C3H7N4Cl (C2/c): theory against experiment

Volume
- calculated, r2SCAN+rVV10: 9.34 Å³/atom
- lab: 9.80 Å³/atom (233 K, diffraction)